Calculated properties

| formula | space group | system | method | remark | result | experimental value |
|---|---|---|---|---|---|---|
| Cs2KCdF6 | C2/m | neutral oxygen in an interstitial position (O(i)), vs. pure elements, 30 atoms/cell | GAM | doubtful: it includes the strain energy of another functional's geometry | formation energy 2.43 eV | - |
| Ba2In5Ga3 | P-4m2 | - | r2SCAN+SOC | - | density of states within about 0.4 eV of the Fermi level 0.266 states/eV per atom | - |
| TiRh4Zn2Ge | P4/mmm | - | DFT-r2SCAN | - | lattice constant a 4.208 Å; lattice constant c 6.143 Å | - |
| Sc2SbTe | R-3m | - | HISS | - | density of states within about 0.4 eV of the Fermi level 0.410 states/eV per atom | - |
| Ti5GaSb2 | I4/mcm | neutral gallium vacancy (VGa), 32-atom host supercell | HISS | - | density of states within about 0.4 eV of the Fermi level 0.564 states/eV per atom | - |
| La2OS2(010) slab | Cmc21 | 22.9 Å slab | DFT-HSE06 | - | surface energy 0.83 J/m2 | - |
| RbCaCO3F | P-6m2 | - | DFT-r2SCAN | - | volume 15.0 Å³/atom | RbCaCO3F (P-62m): volume = 15.51 Å³/atom (293 K, diffraction) |
| tetragonal YNbO4 | - | tellurium substituting for niobium (TeNb), 25% Te-doped | DFT-HSE06 | doubtful: a reported test of magnetic order or of stability may not show what is said of it | calculated widest gap near the Fermi level 2.256 eV; calculated gap between filled and empty levels 1.400 eV | undoped YNbO4 (monoclinic fergusonite, C2/c): band gap = 4.56 eV (powder, 300 K, diffuse reflectance) |
| Ga2SnBi2 | I4/mmm | germanium substituting for tin (GeSn), 1 of 5 replaced | DFT (LDA) | - | density of states within about 0.4 eV of the Fermi level 0.526 states/eV per atom | - |
| PdNiSb4 | P21/c | - | DFT-r2SCAN | - | formation energy -0.24 eV/atom | - |
| RuIrO4(110) slab | I41md | 4.5 Å slab | optPBE-vdW | - | work function 5.96 eV | - |
| Mg3SSe2 | Immm | - | DFT-r2SCAN | - | calculated smallest direct gap 2.695 eV | - |
| Ta5W4Mo | P4/mmm | manganese substituting for tantalum (MnTa) (site 3 of 3), 1 of 20 replaced | DFT-PBEsol | - | substitution energy 0.79 eV | - |
| L12 Co3Pd(111) slab | - | 4.1 Å slab | DFT-PBEsol | - | surface energy 2.07 J/m2 | - |
| In3NAsSb | Cm | neutral indium vacancy (VIn) (site 1 of 3), vs. pure elements, 36 atoms/cell | DFT-r2SCAN | - | formation energy 1.54 eV | - |
| PbPo(001) slab | Fm-3m | 9.9 Å slab | DFT-r2SCAN | - | surface energy 0.24 J/m2 | - |
| Hf2ZrNbN4 | R-3m | scandium substituting for zirconium (ScZr), 1 of 4 replaced | DFT-HSE06 | doubtful | density of states within about 0.4 eV of the Fermi level 0.296 states/eV per atom | - |
| TaFePt14 | P4/mmm | neutral C interstitial, 32-atom cell | vdW-DF2 | - | density of states within about 0.4 eV of the Fermi level 0.915 states/eV per atom; spin polarisation near the Fermi level -7.58 %; net spin moment of the cell 8.306 μB; largest spin moment on one atom 3.040 μB | - |
| WTiO4 | P21212 | (100) surface, 7.0 Å film | SOGGA | - | calculated band gap 0.00 eV | - |
| HfZr2N3 | P-6m2 | neutral hafnium vacancy (VHf), 48-atom host supercell | DFT-PBEsol | - | density of states within about 0.4 eV of the Fermi level 0.260 states/eV per atom | - |
| Ta4Cu3 | P6/mmm | - | r2SCAN+SOC | - | density of states within about 0.4 eV of the Fermi level 0.777 states/eV per atom | - |
| ZrNbRu2(110) slab | Fm-3m | 9.0 Å slab | DFT-r2SCAN | - | surface energy 1.94 J/m2 | - |
| Co2NiAg | I4/mmm | - | EAM (force field) | - | bulk modulus 147 GPa | - |
| BaCuSeF(100) slab | P4/nmm | 4.2 Å slab | DFT-r2SCAN | - | surface energy 0.55 J/m2 | - |